DFT results

When NbO2 (I41/a) is measured, the volume is 11.68 Å³/atom (diffraction). We ran rev-vdW-DF2 on rhombohedral niobium oxide NbO2 (R-3m) and found that its V/N is 11.9 Å3/atom. As measured, PbO2 (P42/mnm) has a volume of 13.87 Å³/atom (diffraction). When plattnerite (PbO2) is calculated with PET-OMat-S (machine-learned potential), the V/N is 14.8 Å3/atom.